Simulation summary

hybrid DFT (HSE06) gives palmierite-type strontium orthovanadate a computed electronic band gap of 5.3 eV. When it is measured, the optical gap is 3.85 eV (rhombohedral, fundamental absorption boundary, optical absorption).
an optimally tuned hybrid with spin-orbit coupling predicts that CsP$_{3}$Zn$_{4}$ (space group No. 123) has a computed electronic band gap of 0.9 eV.
DFT (r2SCAN) predicts that CoNpPt (space group No. 74) has a computed electronic band gap of 0.0 eV.
DFT (r2SCAN) gives Ca2ScO3 (space group Immm) a computed electronic band gap of 0.0 eV.
r²SCAN+rVV10 predicts that N$_{3}$Sr$_{2}$Ta (space group No. 15) has a computed electronic band gap of 2.8 eV.
hybrid DFT (HSE06) predicts that BeCa$_{3}$N$_{2}$O (space group No. 123) has a computed electronic band gap of 2.3 eV.
hybrid DFT (HSE06) gives Ag$_{23}$F$_{8}$S$_{8}$Tl (space group No. 1) a computed electronic band gap of 1.3 eV.
DD-r²SCANH with spin-orbit coupling predicts that ZnGa2GeN4 (space group I-42m) has a computed electronic band gap of 3.4 eV. In experiments on ZnGa2GeN4 (alloy, P63mc), the band gap is 3.02 eV.